First-principles data

At the PBE+D3(BJ) level, Ga4Se3S (No. 156) shows a theoretical widest gap near the Fermi level of 0.958 eV and a theoretical gap between filled and empty levels of 0.958 eV.
At the MACE-MPA-0 (machine-learned potential) level, the (100) face of V2Nb2CN3 (No. 44) (4.3 Å thick film) shows a surface energy of 2.17 J/m2.
According to DFT (PBE), a (010) film of HfTiSi2 (about 10 Å thick (on the ordered crystal's own axes), with Ta for the outermost Hf) has a work function of 4.27 eV.
At the rSCAN level, neutral Li at an interstitial site (Li_i) in defect chalcopyrite In2CdTe4 (supercell size: 35 atoms, reference: pure elements) (remark: doubtful: it includes the strain energy of another functional's geometry) shows a formation energy of -0.60 eV.
At the r2SCAN meta-GGA level, the (100) face of TaSiAs (No. 129) (10.4 Å thick film) shows a work function of 4.50 eV.
At the SevenNet-0 (machine-learned potential) level, the (010) face of sinoite (Si2N2O) (11.0 Å thick film) shows a surface energy of 2.12 J/m2.
According to r2SCAN+D3(BJ), a freestanding sheet of monoclinic As2Se3 (3-layer stack) has an electron affinity of 3.80 eV.
According to DFT (PBE), TiHfSiGeO8 (No. 119) has a hole mass (harmonic mean over directions) of 2.219 m_e, a shear modulus (Hill average) of 92.18 GPa, a Young's modulus (Hill average) of 241.1 GPa, an elastic constant C11 of 358.7 GPa, an elastic constant C12 of 93.89 GPa and an elastic constant C13 of 149.7 GPa.
According to RPBE, the (11-20) surface of MgCd3SSe3 (R3m) (8.5 Å film) has an ionization potential of 5.85 eV.
According to HSE06@PBE, the (010) surface of M'-YTaO4 (P2/c) (16.3 Å film) has an electron affinity of 2.80 eV.
At the revPBE level, the (11-20) face of Al2InCaAs (No. 156) (8.8 Å thick film) (remark: doubtful) shows a density of states within about 0.2 eV of the Fermi level of 0.328 states/eV per atom.
At the PET-OMat-S (machine-learned potential) level, the (100) face of NiIrSi2 (No. 31) (7.0 Å thick film) shows a surface energy of 1.85 J/m2.
According to DFT (PBE), NaNCO (No. 8) has a static dielectric constant of 4.6.
At the DFT (PBE) level, the (110) face of Pd3Al2 (No. 139) (4.4 Å thick film) shows a work function of 4.63 eV.
At the DFT (PBEsol) level, the (010) face of Pt2Si (No. 62) (5.5 Å thick film) shows a surface energy of 1.82 J/m2.
At the DFT-LDA level, GaAlSb2 (P-4m2) shows a bulk modulus of 56 GPa.
At the MACE-MPA-0 (machine-learned potential) level, Al6AsP2Sb3 (No. 157) shows a volume of 25.4 Å³/atom.
According to r2SCAN meta-GGA, a neutral As vacancy (V_As) in In3NPAs (No. 156) (24-atom supercell) has a mean outward shift of the defect site's first shell of neighbours of -0.177 Å and a largest shift of a host atom of 0.318 Å.
At the DFT (PBE) level, the (110) face of InP (4.2 Å thick film) shows a theoretical smallest direct gap of 1.871 eV. In experiments on bulk InP (sphalerite, F-43m), the band gap is 1.3 eV.
According to DFT-LDA, TiO2 (I4/mmm) has a lattice constant a of 8.579 Å and a lattice constant c of 3.743 Å.
At the DFT (PBE) level, GaInAsSb (No. 156) shows a lattice constant a of 4.366 Å, a lattice constant c of 7.245 Å, a density of 5.293 g/cm³, a mean distance to the nearest neighbour of 2.653 Å and a shortest distance between two atoms of 2.623 Å.
According to DFT (PBE), Sn2SiGe5 (No. 156) has a volume of 26.4 Å³/atom.
According to DFT (PBEsol), AuCu2Sc3Si3 (No. 38) has a density of 6.409 g/cm³, a mean distance to the nearest neighbour of 2.535 Å, a lattice constant a of 3.929 Å, a lattice constant b of 11.03 Å, a lattice constant c of 6.495 Å and a mean distance from Cu to its 12 nearest neighbours of 2.789 Å.
At the r2SCAN meta-GGA level, the (010) surface of In2Ga3As5 (Cm) (6.2 Å film) shows a surface energy of 0.67 J/m2.
At the DFT (PBEsol) level, Co replacing Fe (Co_Fe) in FeNaAs (No. 129) (1/8 substitution) shows a lattice constant a of 3.875 Å, a lattice constant c of 6.813 Å, a mean distance from the doped site to its 4 nearest neighbours of 2.320 Å and a change in volume per atom of -0.094 %.
According to optB88-vdW, the (001) face of orthorhombic SrH2 (10.8 Å thick film) (remark: doubtful: it includes the strain energy of another functional's geometry) has a surface energy of 0.72 J/m2.
At the HSE06@PBE level, the (100) face of Rh2O3(II)-type In2O3 (15.9 Å thick film) shows a theoretical smallest direct gap of 2.240 eV. Measurements on bulk In2O3 (cubic bixbyite, Ia-3) find a band gap of 2.7 eV (single crystal, photoemission).
At the PBEsol+D3(BJ) level, antifluorite Li2Se (No. 225) shows a formation energy of -1.33 eV/atom. Experiment gives it a formation enthalpy of -434.1 kJ/mol (298.15 K).
At the DFT (PBEsol) level, the (10-10) face of Ga2ZnNi (No. 164) (6.7 Å thick film) shows a mean distance to the nearest neighbour of 2.348 Å, a distance between the film's outermost nuclei of 4.880 Å and a shortest distance between two atoms of 2.312 Å.
At the r2SCAN meta-GGA level, the (11-20) face of GaScMgO4 (No. 160) (6.6 Å thick film) shows a theoretical band gap of 3.79 eV.
At the vdW-DF-cx level, the (11-20) face of InBP2 (No. 160) (3.7 Å thick film) shows a surface energy of 0.42 J/m2.
At the DFT (PBEsol) level, vacancy-ordered double perovskite Cs2TeBr6 shows a volume of 35.7 Å³/atom. Experiment gives it a volume of 35.85 Å³/atom (diffraction).